Simulation summary

Crystal; Space group; Case; Theory; Result; lab value
half-Heusler MgPdSb; F4̄3m; -; r²SCAN; "cell length a 6.295 Å; crystal density 6.724 g/cc; mean nearest-neighbour (NN) spacing 2.726 Å; min. internuclear distance 2.726 Å"; a = 6.283 Å (filled zincblende type)
rhombohedral Au2 Mg4 Sn1; R3̄m; -; r²SCAN; "cell length a 4.634 Å; c 23.57 Å; crystal density 6.932 g/cc; mean nearest-neighbour (NN) spacing 2.756 Å; min. internuclear distance 2.684 Å"; -
tetragonal Hg19 Rb5; I4/m; -; r²SCAN; "cell length a 11.83 Å; c 10.88 Å"; a = 11.561, c = 10.51 Å (defect BaAl4 type, tetragonal)
γ-CuMoO₄; -; -; r²SCAN; "cell length a 6.286 Å; lattice parameter b 8.006 Å; c 9.720 Å"; -
monoclinic Al4 Ge1 N6 Zn1; Cm; phosphorus substitutional on nitrogen (site 4 of 4), 1 out of 18; HSE; "cell length a 5.497 Å; lattice parameter b 9.516 Å; c 5.115 Å; average nearest-neighbor distance at the 4-coordinate dopant site 2.212 Å; ΔV/V (per-atom volumes) 3.960 %"; -
trigonal Al1 B1 Ga1 P3; P3m1; tellurium substitutional on phosphorus (next to 1 B), 1 out of 27; r²SCAN; "cell length a 3.663 Å; c 9.153 Å; d_avg (doped site to nearest atom) 2.278 Å; ΔV/V (per-atom volumes) 1.310 %"; -
α-BiB3O6; C2; -; GGA-PBEsol; "cell length a 7.020 Å; lattice parameter b 5.210 Å; c 6.565 Å; crystal density 4.835 g/cc; mean nearest-neighbour (NN) spacing 1.452 Å; conventional unit cell angle β 105.2 deg"; a = 7.116, b = 4.993, c = 6.508 Å (monoclinic, crystal structure from earlier work, on the paper's own axes), density 5.033 g/cm³ (α, single crystal)
monoclinic Al1 Ta6 W5; C2/m; chromium substitutional on tungsten (site 3 of 3), 1 out of 10; r²SCAN; "cell length a 7.861 Å; lattice parameter b 13.70 Å; c 4.539 Å; average nearest-neighbor distance at the 14-coordinate dopant site 2.956 Å; ΔV/V (per-atom volumes) -0.983 %"; -
monoclinic Ga2 In3 Mg4; C2/m; -; r²SCAN; "cell length a 9.638 Å; lattice parameter b 4.469 Å; c 9.448 Å"; -
tetragonal Hf3 P1; I4̄; -; r²SCAN; "cell length a 10.72 Å; c 5.276 Å"; -
tetragonal B1 Ir6 Ti2; P4/mmm; ruthenium substitutional on iridium (13-fold site), 1 out of 24; r²SCAN; "cell length a 3.992 Å; c 7.792 Å; d_avg (doped site to nearest atom) 2.014 Å; ΔV/V (per-atom volumes) -0.141 %"; -
orthorhombic C1 Hf2 N1 Zr2; Cmmm; -; r²SCAN; "cell length a 7.580 Å; lattice parameter b 7.710 Å; c 3.330 Å"; -
monoclinic Ge3 Si5 Sn2; Cm; -; r²SCAN; "cell length a 13.42 Å; lattice parameter b 4.039 Å; c 9.902 Å"; -
Pt7Ni; Fm-3m; Co substituting for Ni, 1 in 4; r²SCAN; "cell length a 7.806 Å; average nearest-neighbor distance at the 12-coordinate dopant site 2.754 Å; ΔV/V (per-atom volumes) 0.176 %"; -
orthorhombic As1 Au4 Ge3 Sr2; C222; -; r²SCAN; "cell length a 6.379 Å; lattice parameter b 6.397 Å; c 10.64 Å"; -
monoclinic Rb2 Te5; C2/m; -; r²SCAN; "cell length a 11.71 Å; lattice parameter b 9.282 Å; c 5.828 Å"; a = 12.144, b = 9.124, c = 5.75 Å (experimental cell quoted from ICSD 30734, on the paper's own axes)
α-Ga₂O₃; -; silicon substitutional on gallium, 1 out of 16; GGA-PBEsol; "cell length a 5.009 Å; c 13.48 Å; average nearest-neighbor distance at the 6-coordinate dopant site 1.838 Å; ΔV/V (per-atom volumes) 0.272 %"; -
tetragonal As1 Cu1 In2 Se2; I4̄m2; -; r²SCAN; "cell length a 4.209 Å; c 17.53 Å; crystal density 5.624 g/cc; mean nearest-neighbour (NN) spacing 2.530 Å; min. internuclear distance 2.440 Å"; -
monoclinic Ca3 Si4 Sr5; Pm; -; HSE; "cell length a 8.118 Å; lattice parameter b 4.981 Å; c 9.241 Å"; -
Ag2HgGeTe4; I-4; Cd substituting for Ag (site 1 of 2), 1 in 8; r²SCAN; "cell length a 6.455 Å; c 12.57 Å; average nearest-neighbor distance at the 4-coordinate dopant site 2.842 Å; ΔV/V (per-atom volumes) 1.255 %"; -
tetragonal Pd5 Ti3; P4/mmm; strontium substitutional on titanium (next to 10 Pd and 4 Ti), 1 out of 12; r²SCAN; "cell length a 3.316 Å; c 11.57 Å; average nearest-neighbor distance at the 14-coordinate dopant site 3.044 Å; ΔV/V (per-atom volumes) 3.228 %"; -
Pd5AuIn6; P2/m; -; GGA-PBEsol; "cell length a 4.627 Å; lattice parameter b 6.514 Å; c 7.296 Å; crystal density 11.20 g/cc; mean nearest-neighbour (NN) spacing 2.792 Å; conventional unit cell angle β 107.1 deg"; -
tetragonal Ca2 Ni1 Zn7; P4̄m2; -; r²SCAN; "cell length a 4.083 Å; c 10.72 Å"; -
hexagonal La1 Mg1 Pd1; P6̄2m; -; r²SCAN; "cell length a 7.757 Å; c 4.153 Å; crystal density 6.207 g/cc; mean nearest-neighbour (NN) spacing 2.941 Å; min. internuclear distance 2.752 Å"; a = 7.718 Å (ZrNiAl type)